Q: What does GFN1-xTB (tight binding) give for Ge<sub>9</sub>C (R3m, no. 160) (+1.6% axial strain in the [0001] direction)?
A: The atomic volume is 22.2 Å³/atom.

Task: estimate the GGA-PBEsol result for In<sub>2</sub>Ba<sub>3</sub>As<sub>3</sub>P (C2, no. 5) (P = 4 GPa).
Answer: lowest Γ-point phonon frequency excluding acoustic modes (imaginary reported as negative) 42.34 1/cm

Task: estimate the HSE06 hybrid DFT result for Al<sub>2</sub>MoFe<sub>3</sub> (P3m1, no. 156).
Answer: energy of mixing ΔE<sub>mix</sub> (reference states: Fe<sub>2</sub>Al and Mo<sub>2</sub>Al, both in space group P-3m1) 135.0 meV/atom, Hill-averaged Poisson ratio 0.342, polycrystalline longitudinal sound velocity 5.676 km s⁻¹, isotropic aggregate V<sub>S</sub> 2.785 km s⁻¹ and Debye temperature (elastic) 389.4 K

Q: What does r2SCAN meta-GGA give for Au<sub>3</sub>AgTa<sub>6</sub> (Amm2, no. 38)?
A: The calculated electronic band gap is 0.00 eV.

Task: estimate the MACE-MPA-0 (machine-learned potential) result for SnTl<sub>2</sub>ZnP<sub>4</sub> (I-42m, no. 121).
Answer: atomic volume 25.4 Å³/atom

Task: estimate the GAM result for BaSr3Ga4Si4 (P-6m2).
Answer: atomic volume 25.3 Å³/atom

Task: estimate the HISS result for TiHf<sub>2</sub>Hg (P4/mmm, no. 123).
Answer: lowest Γ-point phonon frequency excluding acoustic modes (imaginary reported as negative) 74.23 1/cm

Task: estimate the GGA-PBEsol result for Sn<sub>2</sub>CaTe<sub>3</sub> (Immm, no. 71).
Answer: lowest Γ-point phonon frequency excluding acoustic modes (imaginary reported as negative) 46.43 1/cm

Q: What does MS-PBEl give for GaV<sub>2</sub>C (P6<sub>3</sub>/mmc, no. 194)?
A: The atomic volume is 11.8 Å³/atom.

Q: What does LAK give for Zn<sub>3</sub>Ir<sub>6</sub>Mo<sub>2</sub>Cr (Cmmm, no. 65) (remark: doubtful: it includes the strain energy of another functional's geometry)?
A: The energy of mixing ΔE<sub>mix</sub> (reference states: MoIr<sub>2</sub>Zn and CrIr<sub>2</sub>Zn, both in space group P4/mmm) is 2.973 meV/atom.

Q: What does PBEsol+D3(BJ) give for Rb<sub>3</sub>CsTeSe (I2<sub>1</sub>2<sub>1</sub>2<sub>1</sub>, no. 24)?
A: The atomic volume is 44.6 Å³/atom.

Q: What does r2SCAN meta-GGA give for Mo<sub>8</sub>W<sub>2</sub>NbTa (P-1, no. 2) ((100) plane strained biaxially by +1.2%) (remark: without LO-TO splitting)?
A: The maximum zone-center phonon frequency (no LO-TO splitting) is 275 1/cm.

Q: What does GGA-PBEsol give for Al<sub>2</sub>La<sub>2</sub>Se<sub>3</sub>S (Pm, no. 6)?
A: The Debye temperature (elastic) is 320.7 K.

Task: estimate the DFT-LDA result for InZrSc<sub>2</sub> (P4/mmm, no. 123) ((001) plane strained biaxially by -2%) (remark: without LO-TO splitting).
Answer: maximum zone-center phonon frequency (no LO-TO splitting) 211 1/cm

Task: estimate the PBEsol+DMFT result for CuMg<sub>3</sub>S<sub>3</sub>Se (Cm, no. 8) (keeping the Mg<sub>3</sub>CdS<sub>3</sub>Se lattice).
Answer: calculated electronic band gap 0.00 eV

Task: estimate the r2SCANh result for Al<sub>3</sub>In<sub>2</sub>As<sub>2</sub>Sb<sub>3</sub> (R3m, no. 160) ((0001) plane strained biaxially by -4.5%).
Answer: calculated electronic band gap 1.10 eV

Task: estimate the r2SCAN meta-GGA result for InAlO<sub>2</sub> (I4mm, no. 107) (+1% axial strain in the [110] direction).
Answer: static dielectric constant ε<sub>0</sub> 9.4

Q: What does GGA-PBEsol give for the rubidium tin aluminum fluoride RbSnAlF6 (P1, No. 1)?
A: The electron band mass is 1.07 mₑ.

Task: estimate the r2SCAN meta-GGA result for BiAsO4 (I41/a) (-1.5% biaxial strain in the (110) plane).
Answer: atomic volume 12.5 Å³/atom
In the lab, unstrained BiAsO4 (I41/a) shows a volume of 12.58 Å³/atom (diffraction).

Task: estimate the HISS+SOC result for CuRuHfSc (F-43m, no. 216).
Answer: calculated electronic band gap 0.00 eV

Task: estimate the GGA-PBEsol result for Sc3HfZr2Ni6 (C2/m) (+1% biaxial strain in the (001) plane).
Answer: calculated electronic band gap 0.00 eV

Q: What does GGA-PBEsol give for Al<sub>2</sub>AuZr (P4/mmm, no. 123)?
A: The atomic volume is 17.1 Å³/atom.

Task: estimate the MACE-MPA-0 (machine-learned potential) result for Ca<sub>2</sub>SrBaO<sub>2</sub>Se<sub>2</sub> (P3m1, no. 156) (keeping the BaSrCa<sub>2</sub>O<sub>2</sub>S<sub>2</sub> lattice).
Answer: lowest Γ-point phonon frequency excluding acoustic modes (imaginary reported as negative) 49.01 1/cm

Task: estimate the r2SCAN+rVV10 result for HgV2O6 (C2/m).
Answer: electron band mass 1.32 mₑ

Task: estimate the r2SCAN meta-GGA result for PtV<sub>7</sub> (Im-3m, no. 229).
Answer: electronic density of states near the Fermi level (within about 0.2 eV) 0.928 states/eV per atom

Q: What does HSE06 hybrid DFT give for Sc4HfZrCo6 (I4/mmm)?
A: The E<sub>form</sub> is -0.52 eV atom⁻¹.

Q: What does vdW-DF2 give for MnP-type VS ((001) plane strained biaxially by +0.5%)?
A: The atomic volume is 15.4 Å³/atom.
As measured, unstrained VS (Pnma) has a volume of 14.11 Å³/atom (diffraction).

Task: estimate the r2SCAN+D3(BJ) result for SrSb<sub>2</sub>O<sub>4</sub> (C2/m, no. 12).
Answer: electron band mass 0.98 mₑ

Q: What does r2SCAN meta-GGA give for ilmenite-type NbLiO<sub>3</sub>?
A: The E<sub>form</sub> is -2.83 eV atom⁻¹.
Experimentally, NbLiO3 (R3c) has a formation enthalpy of -1338 kJ/mol.

Q: What does PET-OMat-S (machine-learned potential) give for Hg<sub>4</sub>MgSTe<sub>4</sub> (I-4m2, no. 119)?
A: The lowest Γ-point phonon frequency excluding acoustic modes (imaginary reported as negative) is 17.07 1/cm.

Task: estimate the r2SCAN+D3(BJ) result for Ca4AgAs (P2/m).
Answer: E<sub>form</sub> -0.52 eV atom⁻¹

Q: What does N12-SX give for Al<sub>2</sub>PAs (R-3m, no. 166) (keeping the Ga<sub>2</sub>PAs lattice)?
A: The calculated electronic band gap is 0.87 eV.